First-principles data

orthorhombic tridymite (SiO2) (C2221), +1.5% uniaxial strain along [100] by PBE+D3(BJ) -> theoretical direct band gap 5.629 eV [observed: unstrained SiO2 (P42/mnm): optical gap 8.75 eV (single crystal, 290 K, optical absorption threshold)]
Sr3ZrHf2O9 (P4/mmm) by DFT-PBE -> theoretical direct band gap 3.813 eV
cubic perovskite SrTiO3, external pressure of 3 GPa by TASK -> theoretical direct band gap 3.077 eV [observed: SrTiO3 (cubic perovskite, Pm-3m) at ambient pressure: smallest direct gap 3.77 eV (single crystal, 300 K, spectroscopic ellipsometry)]
Na2CaOF2 (P4/mmm), +0.5% [001] uniaxial strain by DFT-PBE -> theoretical direct band gap 2.203 eV
KLaTiO4 (P4/nmm) by hybrid DFT (HSE06) -> theoretical direct band gap 4.184 eV [observed: band gap 4.09 eV (powder)]
CdPb4S5 (P-6m2) by HSE06@PBE -> theoretical direct band gap 1.714 eV
wurtzite CdSe (P63mc) by hybrid DFT (HSE06) -> theoretical direct band gap 1.644 eV [observed: band gap 1.74 eV (α, 298 K)]
CdZnS2 (Cm), applied [100]–[010] shear of +5.4% by PBE0@PBE -> theoretical direct band gap 3.204 eV
rock salt CaS by PBE+D3(BJ) -> theoretical direct band gap 3.104 eV [observed: smallest direct gap 5.34 eV (NaCl structure, 2 K, at X)]
Ga2NBr (P-6m2) by HSE03 -> theoretical direct band gap 1.218 eV
LiAuF6 (R-3), +1.6% biaxial strain in the (0001) plane, other dimensions held by HSE06@PBE -> theoretical direct band gap 4.381 eV
Li6PAs (P-6m2), biaxially strained by +4.5% in the (10-10) plane by AM05 -> theoretical direct band gap 1.387 eV
MgSnZn2O4 (P-42m), +0.8% uniaxial strain along [001] by DFT-PBEsol -> theoretical direct band gap 0.894 eV
MgCd3Zn4O8 (P3m1) by WC -> theoretical direct band gap 0.302 eV
Ge8SSe7 (Cm) by HSE06@PBE -> theoretical direct band gap 1.463 eV
TaNbO5 (P21/m) by HSE06@PBE -> theoretical direct band gap 4.046 eV
CHfSiO6 (P1), biaxially strained by +3% in the (100) plane by HSE06@PBE -> theoretical direct band gap 6.689 eV
Sn2Ta2O7 (Fd-3m) by DFT-PBEsol -> theoretical direct band gap 1.614 eV
GeSiO4 (F-43m) by DFT-PBEsol -> theoretical direct band gap 4.070 eV
SnSiO4 (Pnc2) by DFT (r2SCAN) -> theoretical direct band gap 3.367 eV
Zn2AsI (R3m), biaxially strained by +2% in the (0001) plane by HSE06@PBE -> theoretical direct band gap 1.130 eV
Sn5SSeTe3 (I4mm) by hybrid DFT (HSE06) -> theoretical direct band gap 0.274 eV
B3 MgO by GW (G0W0 from PBE) -> theoretical direct band gap 5.561 eV [observed: MgO (Fm-3m): band gap 7.8 eV (direct)]
MgZnO2 (P3m1), -3% uniaxial deformation along [0001], cell otherwise fixed by HSE06@PBE -> theoretical direct band gap 3.712 eV [observed: MgZnO2 (alloy, P63mc): band gap 4.5 eV (film)]
ε-FeSi, biaxially strained by -1% in the (111) plane by hybrid DFT (HSE06) (remark: doubtful: the step to a band edge, which was taken from another method's bands, may not hold here) -> theoretical direct band gap 1.419 eV [observed: unstrained FeSi (P213): smallest direct gap 0.08 eV (single crystal, 4.2 K, infrared reflectivity and THz spectroscopy)]
KLiAu2S2 (Amm2), (001) plane strained biaxially by +1.6%, remaining dimensions unchanged by GW (G0W0 from PBE) -> theoretical direct band gap 3.147 eV
ilmenite-type LiTaO3 (R-3) by HSE06@PBE -> theoretical direct band gap 6.277 eV [observed: LiTaO3 (R3c): smallest direct gap 4.9 eV (298 K)]
WMoO6, sheet by DFT (r2SCAN) -> theoretical direct band gap 2.799 eV
Rb2NiTe2 (Immm), +1% [010] uniaxial strain by PBE0 -> theoretical direct band gap 2.900 eV
Ag4TeO5 (P-1), biaxially strained by -1% in the (010) plane by revPBE+D3(BJ) (remark: doubtful: the gap is so narrow that the bands may be crossed or inverted) -> theoretical direct band gap 0.210 eV
MgCdTe2 (P3m1) by DFT-PBE -> theoretical direct band gap 1.248 eV
RbO3Cl (R3m), +1.6% [1-100] uniaxial strain by DFT (r2SCAN) -> theoretical direct band gap 5.817 eV